Computed values

B1 Ga2 P3 (Imm2), -3% biaxial strain in the (001) plane by PBEsol+D3(BJ) => reciprocal of the direction-averaged inverse hole effective mass 0.247 m_e
Ga2BAl3N6 (P31m), -2% biaxial strain in the (0001) plane by PBEsol => relative change in the (0001) interplanar spacing 0.990 %
ordered EuS₀.₅Te₀.₅ (P4/mmm) by r2SCAN => magnetic moment per atom 3.50 μB per atom
Fe₂Pt₃Ni₃ intermetallic (P4mm), +2% biaxial strain in the (001) plane, other dimensions held by PBE => computed band gap 0.00 eV
stannous telluride (P6₃/mmc), started as NiAs type by AM05 => density of states within about 0.2 eV of the Fermi energy 0.175 states/eV per atom, average Fermi velocity 5.848 10⁵ m/s
hafnium niobium titanium silicide (Hf₂NbTi₅Si₈) (Pmm2), +2.4% biaxial strain in the (010) plane, other dimensions held by PBEsol => density of states within about 0.4 eV of the Fermi energy 0.598 states/eV per atom, energy relative to the unstrained structure 15.11 meV atom⁻¹, direction-averaged in-plane stress σ_ip (positive for tension) 6.290 GPa
CdTe (P63/mmc), at 1 GPa by PBE => density of states within about 0.2 eV of the Fermi energy 0.194 states/eV per atom, average Fermi velocity 4.771 10⁵ m/s
rock-salt MgS (Fm-3m), +1.5% biaxial strain in the (111) plane by GW (G₀W₀@PBE) => computed band gap 4.07 eV
Cl3 Cs1 I1 Rb3 (Pm3̄m), +1% uniaxial strain along [110] by SevenNet-l3i5 (machine-learned potential) => volume per atom 43.7 Å^3/atom
ordered Sn₀.₅Ge₀.₅ (F4̄3m) by PBE => isotropic shear modulus μ (Hill approximation) 28.90 GPa, aggregate Young's modulus Y (VRH) 71.51 GPa, elastic stiffness coefficient c11 73.14 GPa, elastic stiffness coefficient c12 31.52 GPa, elastic stiffness coefficient c44 36.00 GPa
Be2Ta (Fd-3m) by PW91 => density of states within about 0.2 eV of the Fermi energy 0.644 states/eV per atom
alpha-caesium lead bromide by PBEsol => computed minimum direct band gap 1.445 eV
stishovite (SiO2) (P42/mnm) by WC => computed minimum direct band gap 5.177 eV [lab value: optical gap 8.75 eV (single crystal, 290 K, optical absorption threshold)]
MoMnPb₄ intermetallic (P6₂22) by PBE => highest spin moment of any atom 3.440 μB
wurtzite zinc monosulfide (P6₃mc) by PET-OMat-S (machine-learned potential) => bulk elastic modulus 73 GPa [lab value: bulk modulus 76 GPa (single crystal)]
half-Heusler MnCoTe by PBE => density of states within about 0.2 eV of the Fermi energy 0.449 states/eV per atom, average Fermi velocity 4.309 10⁵ m/s, spin polarization near the Fermi level 99.99 %, highest spin moment of any atom 3.425 μB
lutetium scandium titanium oxide (LuScTi₂O₇) (C2/m) by r2SCAN => heat of formation -3.61 eV per atom
Li1 O6 Sb1 Sr3 (R3̄c) by SevenNet-l3i5 (machine-learned potential) => bulk elastic modulus 88 GPa
Ge4 Si4 Ti3 Zr1 (C2), +1% uniaxial strain along [001], other dimensions held by r2SCAN => density of states within about 0.4 eV of the Fermi energy 0.349 states/eV per atom, energy relative to the unstrained structure 1.557 meV atom⁻¹, σ (uniaxial, tension positive) 3.363 GPa
YGa₂ intermetallic (P6/mmm), +1.5% uniaxial strain along [0001] by r2SCAN => lattice parameter a 4.165 Å, lattice constant c 4.203 Å, mass per unit volume 6.004 g/cm^3, mean nearest-neighbour (NN) spacing 2.668 Å, minimum first-shell coordination distance d_min of Ga 2.405 Å, distance from Ga to its farthest first-shell neighbor 2.405 Å [lab value: unstrained YGa2 (P6/mmm): a = 4.217, c = 4.111 Å (diffraction)]
Cd1 S1 Se1 Zn1 (P3m1), -1% biaxial strain in the (0001) plane by PBE => softest optical mode frequency at q = 0 (negative if unstable) 45.89 1/cm
Ru₂Pt intermetallic (C2/m), +2.25% shear strain between [001] and [010] by PBE => density of states within about 0.2 eV of the Fermi energy 0.948 states/eV per atom
Ga3AlN4 (Pm), -3% biaxial strain in the (001) plane by PBE => average electron effective mass 0.22 m_e
ordered MoSe₀.₅Te₁.₅, two-dimensional (2D) nanosheet, +1% uniaxial strain in its plane, at right angles to a shortest lattice vector, other dimensions held by optB88-vdW (remark: doubtful) => electron affinity χ 3.86 eV